Computed values

Task: estimate the PBE result for HfSnS4 (hafnium tin sulfide) in No. 74.
Answer: average volume per atom 24 A^3/atom

Q: What does r²SCAN+rVV10 give for Zr3SnS8 (zirconium tin sulfide) in No. 164?
A: The average volume per atom is 23 A^3/atom.

Q: What does PET-OMAD-S (machine-learned potential) give for InAlN2 (indium aluminum nitride) in No. 160?
A: The average volume per atom is 13 A^3/atom.

Task: estimate the PBE result for SiGe7 in R3.
Answer: average volume per atom 22 A^3/atom

Q: What does PET-MAD-S 1.6 (machine-learned potential) give for HfTaN2 (hafnium tantalum nitride) in No. 187?
A: The average volume per atom is 11 A^3/atom.

Q: What does PET-MAD-S 1.6 (machine-learned potential) give for HfZrTi3N5 (hafnium zirconium titanium nitride) in No. 44?
A: The average volume per atom is 11 A^3/atom.

Q: What does MACE-MPA-0 (machine-learned potential) give for scandium niobate (ScNbO4) in No. 119?
A: The average volume per atom is 14 A^3/atom.

Task: estimate the MACE-MPA-0 (machine-learned potential) result for Li2BiNbO6 in R3.
Answer: average volume per atom 12 A^3/atom

Q: What does SevenNet-l3i5 (machine-learned potential) give for cadmoselite (cadmium selenide)?
A: The average volume per atom is 30 A^3/atom.
Experimentally, CdSe (P63mc) has a volume of 28.05 Å³/atom (diffraction).

Q: What does rev-vdW-DF2 give for antimony trisulfide (Sb2S3) in No. 166?
A: The average volume per atom is 24 A^3/atom.
In the lab, Sb2S3 (Pnma) shows a volume of 24.36 Å³/atom (diffraction).

Q: What does PBEsol give for MgGeO3 in C2/m?
A: The average volume per atom is 11 A^3/atom.
When MgGeO3 (C2/c) is measured, the volume is 10.88 Å³/atom (293 K, diffraction).

Q: What does SCAN give for PbGe5 (lead germanide) in No. 4?
A: The average volume per atom is 23 A^3/atom.

Task: estimate the LDA result for InGaS3 (indium gallium sulfide) in No. 155.
Answer: average volume per atom 20 A^3/atom

Task: estimate the PBEsol result for CaAs3 (calcium arsenide) in No. 12.
Answer: average volume per atom 22 A^3/atom
Experiment gives CaAs3 (P-1) a volume of 22.86 Å³/atom (diffraction).

Task: estimate the MACE-MPA-0 (machine-learned potential) result for Hf3GeSi2N8 in Pm.
Answer: average volume per atom 14 A^3/atom

Q: What does MACE-MPA-0+D3(BJ) (machine-learned potential) give for CdZnSnO4 (cadmium zinc tin oxide) in No. 26 (remark: doubtful: it relaxed to a cell whose proportions differ from the given one's by over 8%)?
A: The average volume per atom is 12 A^3/atom.